* La₃Cu₅ (Cmcm): r2SCAN average volume per atom 21.8 Å³/atom
* Li3Ag2AuGa4Al2O12 (Cmcm): r2SCAN average volume per atom 10.1 Å³/atom
* ordered CdSe₀.₅S₀.₅ (I4₁/amd): r2SCAN+rVV10 average volume per atom 21.3 Å³/atom
* KCdP (P63/mmc): r2SCAN average volume per atom 27.8 Å³/atom
* skippenite (Bi₂TeSe₂): r2SCAN average volume per atom 32.2 Å³/atom [experimental value: volume 29.43 Å³/atom (diffraction)]
* ZrS3 (P21/m): r2SCAN+rVV10 average volume per atom 20.9 Å³/atom
* ScHfAsP (P4/nmm): r2SCAN+rVV10 average volume per atom 18.9 Å³/atom
* In₂S₃ (Pbcn): PBEsol average volume per atom 21.2 Å³/atom [experimental value: In2S3 (R-3c): volume 21.83 Å³/atom (diffraction)]
* TiBeSi (P6₃/mmc): r2SCAN average volume per atom 12.6 Å³/atom
* Dy6Ni16Si7 (Fm-3m): r2SCAN average volume per atom 14.3 Å³/atom
* Hf2Zr3Ge5 (Cmcm): r2SCAN average volume per atom 18.5 Å³/atom
* Li₆Cd₂ZnSi₃Se₁₂ (I4̄): r2SCAN+rVV10 average volume per atom 23.4 Å³/atom